First-principles data

[r2SCAN meta-GGA] TiPdAg [I4mm]: field gradient Vzz (Ti) = 0.84 ×10²¹ V/m², field gradient's asymmetry (Ti) = 0.00, quadrupole coupling size (Ti) = 5.01 MHz, highest NQR line (Ti) = 1.07 MHz, field gradient Vzz (Pd) = -5.95 ×10²¹ V/m², field gradient's asymmetry (Pd) = 0.00
[r2SCAN meta-GGA] As4 Cu2 La1 Y1 [No. 99]: permittivity at 633 nm (ε1) = 4.8, permittivity at 633 nm (ε2) = 11
[r2SCAN meta-GGA] La3Ag2 [I4/mmm]: volume = 30.1 Å³ per atom
[r2SCAN meta-GGA] Ga1 In1 Pd1 [No. 62]: shear modulus = 28.9 GPa, Young's modulus = 79.2 GPa, Poisson ratio = 0.37, density = 9.03 g/cm³, hydrostatic bulk modulus = 103 GPa, universal anisotropy index = 2.0
[r2SCAN+rVV10] Ag2 Ba1 S1 Se3 Si1 [No. 8]: gap slope with pressure = -17.0 meV/GPa, theoretical gap slope with log volume = 0.79 eV, theoretical least direct gap slope with log volume = 3.13 eV, hydrostatic bulk modulus = 46.7 GPa
[r2SCAN+rVV10] rocksalt YBi: wavelength (dip in reflectance) = 410 nm, reflectance (dip in reflectance) = 41 %
[r2SCAN meta-GGA] B2 Co3 U1 [No. 191]: states at Fermi level with spin-orbit coupling = 0.65 per eV per atom
[r2SCAN + SOC] C₂₄H₃₈Si₂ [No. 2]: valence spin splitting = 0.00 meV, valence spin splitting coefficient α = 0.00 eV Å, conduction spin splitting = 0.00 meV, conduction spin splitting coefficient α = 0.00 eV Å
[r2SCAN meta-GGA] Ag1 Ir2 Sc3 [No. 123]: shear modulus = 58.9 GPa, Young's modulus = 153 GPa, Poisson ratio = 0.30, density = 9.80 g/cm³, hydrostatic bulk modulus = 129 GPa, universal anisotropy index = 0.26
[r2SCAN meta-GGA] Ir4 Ni1 Si3 Y2 [No. 115]: sizes of spin moments (with spin-orbit coupling, Ni) = 0.33 μB
[HSE06 hybrid DFT] SrFeCmO₄ [No. 107]: theoretical least direct gap = 3.69 eV, theoretical band gap with spin-orbit coupling = 3.59 eV
[r2SCAN meta-GGA] Sc5TaIr6 [Immm], 193Ir Mössbauer spectrum: mean isomer shift against Ir metal = 1.21 mm/s
[r2SCAN+rVV10] CO2 [R-3c]: volume = 13.5 Å³ per atom; vs measured: CO2 (Pa-3): volume = 14.82 Å³/atom (150 K, diffraction)
[r2SCAN + SOC] C₁₂H₁₆N₄O₆S [No. 4]: r2SCAN gap with the coupling = 3.57 eV
[r2SCAN meta-GGA] Ag4Zn5Ga2 [P2/m]: reflectance (450 nm) = 75 %, reflectance (550 nm) = 77 %, reflectance (633 nm) = 77 %, reflectance (650 nm) = 77 %
[r2SCAN+rVV10] Cs6 F1 H5 [No. 12]: electrons per atom (filled shells, Cs 5p) = 6.0, band centre from the valence band top (filled shells, Cs 5p) = -8.35 eV, electrons per atom (filled shells, H 1s) = 1.6, band centre from the valence band top (filled shells, H 1s) = -0.59 eV, electrons per atom (filled shells, F 2p) = 5.8, band centre from the valence band top (filled shells, F 2p) = -3.42 eV
[r2SCAN meta-GGA] Ga12 La2 Ni1 [No. 125]: resistivity times mean free path along worst axis = 59.3 ×10⁻¹⁶ Ω m²
[r2SCAN shifted to the HSE06 gap] Ba2 O6 Rh1 Sr1 [No. 12]: theoretical onset above band gap = 0.29 eV, onset of direct absorption at 10 per μm = 1.88 eV, direct absorption at 589 nm = 34 per μm, efficiency of an ideal solar cell 0.5 μm thick by direct absorption = 23.9 %
[HSE06 hybrid DFT] Al2 Ba1 Se4 [No. 87]: theoretical least direct gap = 3.63 eV, theoretical band gap with spin-orbit coupling = 3.53 eV
[r2SCAN+rVV10 shifted to the HSE06 gap] Au1 Br2 Cl1 Fr1 [No. 139]: refractive index at 589 nm (across c) = 1.31, refractive index at 589 nm (along c) = 2.09
[r2SCAN meta-GGA] In2S3 [C2/m]: bulk over shear modulus = 1.58, longitudinal sound speed = 4.37 km/s, transverse sound speed = 2.56 km/s, mean sound speed = 2.84 km/s, Debye temperature = 296 K, minimum lattice thermal conductivity = 0.65 W/(m K)
[r2SCAN meta-GGA] MgNiRh [Imma]: states at the Fermi level = 0.64 per eV per atom
[r2SCAN meta-GGA] Bi3 I2 Na1 O4 [No. 38]: electron density of states mass = 0.68 m_e, effective density of conduction states at 300 K = 1.4e+19 per cm³, distance to the next conduction band = 0.33 eV, hole mass = 1.1 m_e, hole density of states mass = 2.7 m_e, effective density of valence states at 300 K = 1.1e+20 per cm³
[r2SCAN meta-GGA] Ir1 Ti1 Zn2 [No. 59]: elastic constant (C11) = 309 GPa, elastic constant (C12) = 144 GPa, elastic constant (C13) = 95.2 GPa, elastic constant (C22) = 235 GPa, elastic constant (C23) = 129 GPa, elastic constant (C33) = 237 GPa
[r2SCAN meta-GGA] Ag5 Ba2 Zn5 [No. 38]: width of hyperbolic range = 0.00 eV, mean interband ε2 from 800 to 2500 nm = 50
[r2SCAN meta-GGA] ZrAuZn2 [Cmcm]: quadrupole coupling size (Zn) = 4.30 MHz, highest NQR line (Zn) = 1.27 MHz
[r2SCAN meta-GGA] Ca10 Pt7 Si3 [No. 193]: width of hyperbolic range = 0.00 eV, mean interband ε2 from 800 to 2500 nm = 35
[r2SCAN+rVV10] C₂₆H₃₂Cl₂N₄NiO₂ [No. 2]: hole mass (at 6° from b) = 0.97 m_e, hole mass (at 5° from a) = 12 m_e
[r2SCAN meta-GGA] Cs3RbZn2F9 [P-3m1]: quadrupole coupling size (Zn) = 3.75 MHz, highest NQR line (Zn) = 1.12 MHz
[r2SCAN meta-GGA] CuAg2Zn3 [C2/m]: states at the Fermi level = 0.26 per eV per atom
[r2SCAN meta-GGA] Al1 In1 S5 Sr2 [No. 36]: quadrupole coupling size (Al) = 4.54 MHz, highest NQR line (Al) = 1.24 MHz
[r2SCAN+rVV10] La5 Pd1 Te2 [No. 55]: electrons per atom (filled shells, Te 5s) = 1.6, band centre from the Fermi level (filled shells, Te 5s) = -12.27 eV, electrons per atom (filled shells, Te 5p) = 4.3, band centre from the Fermi level (filled shells, Te 5p) = -4.12 eV